First-principles data

InSc$_3$N$_4$ [Cmmm, No. 65], under uniaxial strain of -1% in the [001] direction by revPBE → m$_e$* 0.30 m0
WMoS2Se2 [P3m1], +1% biaxial strain in the (0001) plane by HSE06@PBE → calculated minimum vertical band gap 1.549 eV; vs experiment: WMoS2Se2 (alloy, P63/mmc): optical gap 1.74 eV (nanostructure, UV-Vis absorbance)